Calculated properties

Q: What does SevenNet-0+D3(BJ) (machine-learned potential) give for PdCs2F6 (space group No. 225)?
A: The average volume per atom is 20.2 Å³/atom.
As measured, it has a volume of 20.25 Å³/atom (diffraction).

Task: estimate the SevenNet-l3i5 (machine-learned potential) result for monoclinic HfO2.
Answer: average volume per atom 11.7 Å³/atom
In experiments on HfO2 (P21/c), the volume is 11.53 Å³/atom (diffraction).

Task: estimate the PBEsol result for MoHfO5 (space group No. 31).
Answer: average volume per atom 14.1 Å³/atom

Task: estimate the PBEsol result for MgZnO2 (space group Pmc21).
Answer: average volume per atom 11.9 Å³/atom